Simulation summary

We ran PBE on Ca4 P1 S8 Ta1 (space group C2/m) and found that its volume is 22.9 Å³ per atom.
We ran PET-OMAD-S (machine-learned potential) on Hf3 O8 Zr1 (space group I4̄2m) and found that its volume is 10.9 Å³ per atom.
When Ge1 O4 Zn3 (space group R3m) (+1% (0001) biaxial strain) is calculated with rev-vdW-DF2, the volume is 12.6 Å³ per atom.
When Al4 Co2 Rh1 Ru1 (space group Pmm2) (+1% axial strain in the [001] direction) is calculated with MACE-MPA-0 (machine-learned potential), the volume is 12.7 Å³ per atom.
When wurtzite InP (space group P63mc) is calculated with PBE, the volume is 26.4 Å³ per atom. Experimentally, InP (F-43m) has a volume of 25.41 Å³/atom (diffraction).
When Cl2 Cr1 P2 W1 (space group P6̄m2) is calculated with rev-vdW-DF2, the volume is 16.3 Å³ per atom.
When CrMoN2 (space group P3m1) is calculated with PBEsol, the volume is 8.9 Å³ per atom.
We ran GFN1-xTB (tight binding) on Hf1 O8 Ti3 (space group C2/m) (+3% axial strain in the [010] direction) and found that its volume is 9.8 Å³ per atom.